First-principles data

| Compound | Space group | Method | Cell volume per atom [Å³/atom] | observed |
|---|---|---|---|---|
| tetragonal YNbO4 | I41/a, tetragonal | MACE-MPA-0+D3(BJ) (machine-learned potential) | 13 | YNbO4 (C2/c): volume = 12.36 Å³/atom (diffraction) |
| PdIrGeSi | P4mm, tetragonal | DFT (LDA) | 14 | - |